First-principles data

With HSE06 hybrid DFT, we obtain for calcium aluminum carbide (CaAl2C2) [P-3m1, #164] a calculated bandgap energy of 1.59 eV.
With r2SCAN+rVV10, we obtain for copper gallium sulfide (Cu3GaS4) [I-42m, #121] a B_0 of 92 GPa.
Calculations on Sr3Ga2O6 [P21] with G0W0 from r2SCAN yield a one-shot GW band gap of 5.60 eV.
With the study of doping limits (r2SCAN, against HSE06's band edges), we obtain for strontium hafnium oxide (SrHfO3) [Pnma, #62] a p-type doping limit relative to the valence band maximum of 0.97 eV and an n-type doping limit below the conduction band minimum of 0.07 eV.
With optB88-vdW, we obtain for 1T-hafnium(IV) selenide a total magnetic moment per atom of 0.00 Bohr magnetons per atom.
Calculations on ruthenium tungsten silicide (Ru2WSi) [P4/mmm, #123] with r2SCAN meta-GGA yield a volumetric mass density of 12.77 g cm⁻³, an energy above the convex hull of competing phases of -5 meV atom⁻¹, an E_coh of 6.67 eV per atom and an electronic density of states at the Fermi level N(E_F) of 0.50 per eV per atom.
With DFT (PBEsol), we obtain for the (10-1) Hf6C5N surface [C2/m, #12] an E_vac − E_F of 3.69 eV.
With HSE06 hybrid DFT, we obtain for manganese gallium sulfide (MnGa2S4) [I-4, #82] a calculated E_g (direct) of 3.52 eV and a calculated band-gap energy (incl. SOC) of 3.52 eV. As measured, MnGa2S4 (I-4) has a band gap of 3.75 eV (single crystal, along c, spectroscopic ellipsometry) and a band gap of 3.47 eV (single crystal, in the basal plane, spectroscopic ellipsometry).
Calculations on holmium tin selenide (Ho3SnSe2) [P-3m1, #164] with r2SCAN+rVV10 yield a heat of formation of -1.63 eV per atom.
With HSE06 hybrid DFT, we obtain for cubic pyrochlore calcium pyroniobate a calculated E_g (direct) of 2.93 eV and a calculated band-gap energy (incl. SOC) of 2.92 eV. Experiment gives Ca2Nb2O7 (phase not stated) a band gap of 4.3 eV (powder).
With HSE06, as a correction to r2SCAN, we obtain for the (0001) As2Te2S surface [R-3m, #166] (against: water) an ionisation energy calculated with HSE06 of 5.09 eV and an E_vac − E_C (HSE06) of 4.04 eV.
Calculations on intermetallic LiPd6Pb [P63/mmc, #194] with r2SCAN meta-GGA yield a total magnetic moment per atom of 0.00 Bohr magnetons per atom.
With r2SCAN+rVV10, we obtain for MgAg2SiTe4 [I-42m, #121] a volumetric mass density of 5.24 g cm⁻³, an energy above the convex hull of competing phases of 29 meV atom⁻¹ and an E_coh of 3.15 eV per atom.
Calculations on palladium platinum tantalum fluoride (Pd8Pt7TaF48) [P-1, #2] with r2SCAN0 yield a heat of formation of -1.83 eV per atom.
Calculations on the (112) surface of vanadium nickel germanide (VNiGe) [Pnma, #62] with r2SCAN meta-GGA yield an E_vac − E_F of 4.65 eV.
Calculations on HgAg2SiTe4 [I-42m, #121] with r2SCAN+rVV10 yield a B_0 of 48 GPa.